Computed values

DFT (PBEsol) predicts that KNaCu2Se2 (P-3m1) (remark: doubtful: the gap is so narrow that the bands may be crossed or inverted) has a computed lowest direct band-gap energy E_dir of 0.133 eV.
AM05 predicts that CuAg2VTe4 (P-42m) has a computed energy band gap of 0.40 eV.
r2SCAN meta-GGA predicts that zinc blende gallium nitride (+1% isotropic strain within the (110) plane) has a lowest optical phonon frequency at Γ (imaginary shown as negative) of 530.8 cm-1, a κ_l,avg (300 K) of 190.4 W/(m K) and a mean phonon thermal conductivity κ_ph at 300 K, excluding phonon-isotope scattering of 269.3 W/(m K). Measurements on unstrained GaN (wurtzite, P63mc) find a thermal conductivity of 2 W/(cm K).
MEAM (force field) gives Fe3Al (Fm-3m) (+1.2% biaxial strain in the (111) plane) a volume of 12.1 Å³/atom.
r2SCAN+SOC gives KNaIn2Br4 (P2/m) a volume of 34.0 Å³/atom.
r2SCAN meta-GGA predicts that ScBiSbInO6 (R3) (under 2 GPa pressure) has a lowest optical phonon frequency at Γ (imaginary shown as negative) of 77.50 cm-1, a ⟨ε_∞⟩ of 4.865, a polarization-averaged long-wavelength refractive index of 2.206 and a Δn (n_e − n_o) of -0.096.
r2SCAN meta-GGA gives AgGa3 (P4/mmm) a volume of 17.4 Å³/atom.
rev-vdW-DF2 predicts that ZrSn2Se6 (C2/m) has a formation enthalpy of -0.62 eV/atom.
HSE06 hybrid DFT predicts that Cu2MnTiS2Se2 (Fmm2) (remark: not the ground state) has a lowest optical phonon frequency at Γ (imaginary shown as negative) of 55.68 cm-1.
r2SCAN meta-GGA predicts that CsTl2NbSe4 (I-42m) has a harmonic average of the effective mass of holes over crystal directions of 0.615 m_0.
HSE06 hybrid DFT predicts that CV2 (P-3m1) has a volume of 10.5 Å³/atom. In experiments on CV2 (Pbcn), the volume is 10.99 Å³/atom (diffraction).
HSE06 hybrid DFT gives LaMnAsO6 (P312) (using the LaMnSbO6 cell parameters) (remark: without LO-TO splitting) a highest optical phonon frequency at Γ of 696 cm-1.
MGGAC gives CsAcSSe (R3m) (remark: doubtful) a harmonic average of the effective mass of holes over crystal directions of 1.137 m_0.
r2SCAN meta-GGA predicts that AgSeO3 (P21/m) (biaxially strained by +4.5% in the (001) plane, cell otherwise fixed) has a lowest optical phonon frequency at Γ (imaginary shown as negative) of -281.5 cm-1.
HSE06 hybrid DFT gives YTiO (P4/nmm) (on the lattice of ScTiO) a computed energy band gap of 0.00 eV.
CAM-B3LYP predicts that LiNi2IO6 (R3) has a net magnetic moment μ of 0.00 μB/atom.